{"compound": "WSiC2 (11-20) surface", "space_group": "P3m1, #156", "system": "d_slab = 7.7 Å", "method": "r2SCAN", "WF [eV]": 4.6}
{"compound": "YGe2SbTe5", "space_group": "P3m1", "system": "As substituting for Te (next to 3 Sb), 5% As", "method": "rev-vdW-DF2", "computed largest Eg near the Fermi energy [eV]": 0.481, "computed energy of the lowest unoccupied state relative to the highest occupied state [eV]": 0.000}
{"compound": "InGaO3", "space_group": "R-3, #148", "method": "PBE", "average volume per atom [Å^3/atom]": 12, "observed": "InGaO3 (P63/mmc): volume 11.42 Å³/atom (diffraction)"}
{"compound": "insoluble anhydrite (calcium sulphate)", "system": "(001) facet, d_slab = 10.5 Å", "method": "PBEsol", "computed energy band gap [eV]": 5.6}
{"compound": "MgZn5S3Te3", "space_group": "P31m", "method": "r2SCAN", "computed energy band gap [eV]": 0.7}
{"compound": "AgGaSeTe", "space_group": "Cm", "system": "(010) surface, 5.9 Å film", "method": "PBEsol", "remark": "doubtful: the cells may differ in a second way, such as a distortion that only some of them made, so their differences needn't come from the stated change", "DOS near EF (about ±0.2 eV) [states/eV per atom]": 0.589}
{"compound": "InGaS3 (10-10) surface", "space_group": "R32, #155", "system": "d_slab = 3.7 Å", "method": "PET-MAD-S 1.6 (machine-learned potential)", "surface energy γ [J/m2]": 0.1}
{"compound": "SiSn", "space_group": "Cm, #8", "system": "neutral Si vacancy (V_{Si}) (site 2 of 5), 30-atom supercell", "method": "PBEsol", "DOS near EF (about ±0.4 eV) [states/eV per atom]": 0.228}
{"compound": "zinc-blende cadmium(II) sulfide", "method": "Stillinger-Weber (force field)", "average volume per atom [Å^3/atom]": 25, "observed": "volume 24.81 Å³/atom (diffraction)"}
{"compound": "IrPtSi2 (010) surface", "space_group": "P21/m, #11", "system": "d_slab = 5.4 Å", "method": "r2SCAN", "remark": "doubtful: it includes the strain energy of another functional's geometry", "surface energy γ [J/m2]": 2.0}
{"compound": "HfIr3CoRh2As4", "space_group": "Pm, #6", "method": "WC", "remark": "doubtful: it includes the strain energy of another functional's geometry", "enthalpy of mixing ΔH_mix from the Amm2 end members HfIr3Rh3As4 and HfIr3Co3As4 [meV atom⁻¹]": 9.863}
{"compound": "TiCoSi", "space_group": "Pnma, #62", "method": "PBEsol", "heat of formation [eV atom⁻¹]": -0.9}
{"compound": "gallium(III) arsenide (GaAs)", "system": "(110)-oriented film, ca. 8 Å thick, outermost arsenic exchanged for antimony", "method": "PBEsol", "ionisation energy [eV]": 4.4}
{"compound": "Ru8Ge2BP", "space_group": "I4mm, #107", "method": "PBEsol", "DOS near EF (about ±0.4 eV) [states/eV per atom]": 0.868}
{"compound": "wurtzite zinc(II) sulfide (11-20) surface", "space_group": "P63mc, #186", "system": "d_slab = 5.7 Å", "method": "HSE06@PBE", "computed energy band gap [eV]": 4.0, "observed": "bulk ZnS (2H, P63mc): band gap 3.91 eV (2 K, gap at Gamma)"}
{"compound": "W2S3Se", "space_group": "P3m1", "system": "Cl substituting for Se, 1 in 4", "method": "rev-vdW-DF2", "computed largest Eg near the Fermi energy [eV]": 0.471, "computed energy of the lowest unoccupied state relative to the highest occupied state [eV]": 0.000}
{"compound": "SnGeS2Se2", "space_group": "Pm", "system": "sheet, 1 layer", "method": "PBE+D3(BJ)", "avg. NN distance rNN [Å]": 2.520, "thickness d from the bottommost to the topmost atom [Å]": 3.031, "lattice parameter a [Å]": 3.625, "b-axis length [Å]": 6.283}
{"compound": "SnSb2Se2Te2", "space_group": "R3m, #160", "system": "ultrathin sheet, 1L", "method": "PBE+D3(BJ)", "computed smallest direct gap [eV]": 0.465}
{"compound": "TiBrCl (100) surface", "space_group": "P4/nmm, #129", "system": "d_slab = 4.6 Å", "method": "HSE06", "electron affinity (EA) [eV]": 2.4}
{"compound": "NbMoS4", "space_group": "Cm, #8", "method": "PBE", "DOS near EF (about ±0.2 eV) [states/eV per atom]": 0.491}
{"compound": "Ga2Al3As4Sb", "space_group": "R3m, #160", "system": "Si atom occupying an Al lattice site (Si_{Al}) (site 1 of 3), sublattice concentration 1/12", "method": "PBEsol", "lattice parameter a [Å]": 4.082, "lattice parameter c [Å]": 49.60, "mean dopant-site bond length (CN = 4) [Å]": 2.426, "volumetric strain based on volume per atom [%]": -0.236}
{"compound": "BaSr3F4I4", "space_group": "I4mm", "method": "PBEsol", "electron band mass [mₑ]": 0.34}
{"compound": "rock-salt zirconium mononitride (110) surface", "system": "d_slab = 9.7 Å", "method": "PBEsol", "avg. NN distance rNN [Å]": 2.200, "geometric slab thickness excluding atomic radii [Å]": 7.888, "smallest interatomic separation [Å]": 2.158}
{"compound": "silver(I) selenide (Ag2Se)", "space_group": "P212121, #19", "system": "(001) facet, d_slab = 11.5 Å", "method": "PBEsol", "remark": "doubtful: it includes the strain energy of another functional's geometry", "surface energy γ [J/m2]": 0.6}
{"compound": "hafnium dioxide (HfO2)", "system": "(100)-oriented film, thickness ≈ 7 Å", "method": "PW91", "computed energy band gap [eV]": 3.7}
{"compound": "tetragonal iron monotelluride", "space_group": "P4/nmm, #129", "system": "ultrathin sheet, number of layers: 4", "method": "PBE+D3(BJ)", "WF [eV]": 4.3, "observed": "FeTe (P4/nmm): work function 4.43 eV (film, 10 layers, (001) face, UPS)"}
{"compound": "SiC3", "space_group": "P-4m2", "method": "revPBE", "computed energy band gap [eV]": 1.4}
{"compound": "Sc2InGaO6", "space_group": "R3, #146", "method": "PBEsol", "heat of formation [eV atom⁻¹]": -2.7}
{"compound": "InBP2", "space_group": "R3m", "system": "(11-20) surface, 7.4 Å film", "method": "rev-vdW-DF2", "remark": "doubtful: it includes the strain energy of another functional's geometry", "surface energy γ [J/m2]": 0.3}
{"compound": "rock-salt lead(II) telluride", "space_group": "Fm-3m, #225", "system": "neutral Pb vacancy (V_{Pb}), 32-atom supercell", "method": "WC", "remark": "doubtful", "net μ_spin per cell [μB]": 0.001}
{"compound": "TcNi3", "space_group": "Pm-3m", "method": "PBEsol", "net magnetic moment μ [μB/atom]": 0.4}
{"compound": "Ag", "space_group": "Fm-3m", "system": "(111) surface, 18.7 Å film", "method": "SCC-DFTB (tight binding)", "computed energy band gap [eV]": 0.0, "observed": "bulk Ag (Fm-3m): band gap 0 eV (a metal, no gap)"}